1. C14H34N4O4 (space group P-1): r²SCAN+rVV10 shifted to the HSE06 gap refractive index at 589 nm (at 41° from c) 1.55, refractive index at 589 nm (at 27° from a) 1.62, refractive index at 589 nm (at 55° from b) 1.63
2. Ba4Ta2O9 (space group P-3c1): r²SCAN volume 17.3 Å³/atom; vs experiment: Ba4Ta2O9 (P63/m): volume 17.83 Å³/atom (diffraction)
3. CsGdW2O8 (space group P-3m1): r²SCAN sizes of spin moments (with spin-orbit coupling, Gd) 6.83 μB, net spin moment (with spin-orbit coupling) 6.97 μB per formula unit
4. ScMgAl2 (space group Cmcm): r²SCAN mean Bader basin volume (Sc) 13.0 Å³, mean Bader basin volume (Mg) 6.5 Å³, mean Bader basin volume (Al) 27.5 Å³
5. La5Ni2Ga3 (space group Cmcm): r²SCAN electrons per atom (filled shells, Ga 4s) 1.2, band centre from the Fermi level (filled shells, Ga 4s) -6.24 eV, electrons per atom (filled shells, Ga 4p) 2.2, band centre from the Fermi level (filled shells, Ga 4p) -1.68 eV
6. GdPdSn (space group Pnma): r²SCAN unscreened plasma energy of free electrons 2.79 eV, least unscreened plasma energy over polarisations 2.73 eV, lowest plasmon 13.87 eV, sunlight absorbed by an opaque piece 50 %, daylight through a 10 nm film 34 %, width of hyperbolic range 0.00 eV
7. Na2SrCeF8 (space group I-4m2): r²SCAN formation energy -3.76 eV/atom
8. MoSeS (space group P-3m1): r²SCAN+rVV10 distance to the next valence band 0.52 eV
9. C4H6N7NaO2 (space group P21/c): r²SCAN+rVV10 bulk over shear modulus 2.09, longitudinal sound speed 4.52 km/s, transverse sound speed 2.44 km/s, mean sound speed 2.73 km/s, Debye temperature 385 K, minimum lattice thermal conductivity 1.2 W/(m K)
10. Ba2PdPtBi4 (space group Amm2): r²SCAN+rVV10 states at Fermi level with spin-orbit coupling 0.35 per eV per atom
11. CsPb3Br7 (space group C2/m): r²SCAN+rVV10 bulk modulus 24 GPa
12. C4H3N3O4 (space group P21/c): r²SCAN+rVV10 electrons per atom (filled shells, N 2p) 3.1, band centre from the valence band top (filled shells, N 2p) -6.27 eV
13. Y2MgSn2 (space group P4/mbm): r²SCAN unscreened plasma energy of free electrons 2.71 eV, least unscreened plasma energy over polarisations 2.51 eV, lowest plasmon 13.55 eV, sunlight absorbed by an opaque piece 51 %, daylight through a 10 nm film 24 %, width of hyperbolic range 0.00 eV
14. NaPuCl4 (space group P4/mmm): HSE theoretical band gap 3.09 eV
15. epsilon-InSe: r²SCAN+rVV10 bulk over shear modulus 1.80, longitudinal sound speed 2.97 km/s, transverse sound speed 1.68 km/s, mean sound speed 1.87 km/s, Debye temperature 180 K, minimum lattice thermal conductivity 0.37 W/(m K); vs experiment: InSe (hexagonal): Debye temperature 190 K
16. CaEuNBr (space group R3m): r²SCAN magnetisation 0.95 T